Calculated properties

When GeBiSbTe₄ (C2/m) ((001) plane strained biaxially by -2.4%, remaining dimensions unchanged) is calculated with GGA-PBEsol (remark: doubtful: the average over energy may be far from the value at the Fermi level itself, and can even change the other way), the electronic density of states near the Fermi level (within about 0.4 eV) is 0.437 states/eV per atom.
When hcp Re (P6₃/mmc) is calculated with GGA-PBE, the volume per atom is 15.0 Å³ per atom. In the lab, it shows a volume of 14.71 Å³/atom (diffraction).
When EuGe₂ (P6/mmm) (+2% (0001) biaxial strain) is calculated with DFT-LDA, the Fermi velocity averaged over the Fermi surface is 3.097 10⁵ m/s, the largest single-site spin moment (m_max) is 6.496 μB, the elastic strain energy is 8.096 meV per atom and the average in-plane stress (tensile positive) is 3.127 GPa.
When NaLaSn2O6 (Pmm2) is calculated with LAK (remark: doubtful: it includes the strain energy of another functional's geometry), the formation energy per atom is -2.44 eV/atom.
We ran GGA-PBEsol on rocksalt NaF (remark: without LO-TO splitting) and found that its maximum zone-center phonon frequency (no LO-TO splitting) is 243 cm^-1. In experiments on NaF (Fm-3m), the highest zone-centre phonon is 250.5 cm⁻¹.
We ran r²SCAN+rVV10 on Ge₂Si₅C₅ (P3m1) and found that its volume per atom is 12.5 Å³ per atom.
We ran r²SCAN on 3C-BaRuO₃ (remark: doubtful) and found that its net magnetization is 0.45 μ_B/atom. When BaRuO3 (Pm-3m) is measured, the saturation moment per atom is 0.16 μB (3C cubic perovskite).
When NaCdSb (Pnma) (+1.2% (100) biaxial strain) is calculated with r²SCAN+D3(BJ), the elastic strain energy is 2.180 meV per atom and the average in-plane stress (tensile positive) is 1.081 GPa.
When Al₃N₂As (P3m1) is calculated with GGA-PBE, the density ρ is 3.656 g/cm3, the average nearest-neighbour interatomic distance is 1.997 Å, the unit-cell parameter a is 3.321 Å, the lattice parameter c is 8.746 Å and the ⟨d_NN⟩ (N site, 4-fold coordination) is 1.971 Å.
When Li4Ti2SiGeO10 (P-4m2) (+3.6% biaxial strain in the (001) plane) is calculated with GGA-PBEsol, the theoretical smallest valence-to-conduction band gap at the same k-point is 3.596 eV.
We ran GGA-PBEsol on Mn4NiZn5 (Cmmm) (+1% biaxial strain in the (001) plane) and found that its electronic density of states near the Fermi level (within about 0.2 eV) is 0.633 states/eV per atom, its spin polarization P close to the Fermi level is -44.84 %, its largest single-site spin moment (m_max) is 2.725 μB, its elastic strain energy is 0.284 meV per atom and its average in-plane stress (tensile positive) is 0.531 GPa.
We ran GGA-PBE on Zr₂CN (P4/mmm) (-1.5% (100) biaxial strain) and found that its theoretical E_g is 0.00 eV.